Calculated properties

Formula & Space group & System & Theory & Remark & Result & expt. \\
\hline
BiBaF$_6$ & No. 12 & - & r2SCAN+D3(BJ) & - & calculated density 5.950 g/cm^3; average nearest-neighbor distance 2.220 Å; cell parameter a 6.742 Å; length of lattice vector b 7.618 Å; c-axis lattice parameter 5.087 Å; lattice parameter β (conventional cell) 100.5 ° & - \\
SnPd$_2$Mn & No. 225 & - & GGA-PBEsol & - & C$_{12}$ 149.5 GPa; C$_{44}$ 75.51 GPa; maximum local spin moment 3.846 μB; isotropic Poisson ratio (VRH) 0.408 & ordered moment 4.2 μB (for Mn) \\
Zn$_4$AgLi$_3$Pd$_4$Ba$_4$ & No. 160 & - & GGA-PBEsol & - & E$_f$ -0.38 eV atom⁻¹ & - \\
SnIrBaO$_6$ & No. 149 & - & HSE06 & - & maximum local spin moment 1.618 μB & - \\
Co2PdPtNi5 & P-1 & P-1 order with 100% unlike pairs & PET-OMat-S (machine-learned potential) & - & transverse wave speed c$_T$ in a polycrystalline solid 2.795 km/s; Debye temperature from elastic constants 406.6 K & - \\
Zn$_4$Hg$_3$CdS$_8$ & No. 156 & - & Stillinger-Weber (force field) & - & average volume per atom 22.3 Å³/atom & - \\
Zr$_3$Ba$_4$Se$_{10}$ & No. 139 & - & GGA-PBEsol & - & average volume per atom 29.0 Å³/atom & - \\
wurtzite CdTe & P63mc & - & SCAN+rVV10 & - & m$_e$* 0.08 m_0 & CdTe (F-43m): electron mass 0.096 m_e \\
HgZnMg$_2$Te$_4$ & No. 38 & - & r²SCAN & - & E$_f$ -0.70 eV atom⁻¹ & - \\
TaNaO$_2$ & No. 194 & - & HSE06 & - & calculated band-gap energy 2.24 eV & - \\
C$_9$F$_5$N & No. 2 & - & rVV10 & - & average volume per atom 12.9 Å³/atom & - \\
VTiZrN$_3$ & No. 156 & +2.4% biaxial strain in the (0001) plane & GGA-PBEsol & - & average volume per atom 10.1 Å³/atom & - \\
Ga2Al2N3As & Cm & - & PET-OMAD-S (machine-learned potential) & - & average volume per atom 13.4 Å³/atom & - \\
CuPt$_6$Cr & No. 123 & P4/mmm order with 33% unlike pairs & GGA-PBEsol & - & DOS within ~0.4 eV of E$_F$ 1.041 states/eV per atom; spin polarisation of the electronic states near the Fermi level 27.76 %; maximum local spin moment 2.168 μB; magnetocrystalline anisotropy energy (MAE, easy axis positive) -0.467 meV atom⁻¹; K$_u$ -5.262 MJ/m³; m$_L$ (most magnetic element) 0.160 μB & - \\
C$_{10}$H$_{12}$N$_2$ & No. 14 & at 2 GPa & PBEsol+D3(BJ) & - & m$_e$* 1.26 m_0 & - \\
TaSi$_3$CGe$_3$ & No. 156 & - & HSE06 & doubtful: it includes the strain energy of another functional's geometry & E$_f$ 0.22 eV atom⁻¹ & - \\